Calculations on pyrite-type nickel diselenide with B3LYP yield an a-axis length of 6.213 Å. Experiment gives NiSe2 (Pa-3) a = 5.963 Å.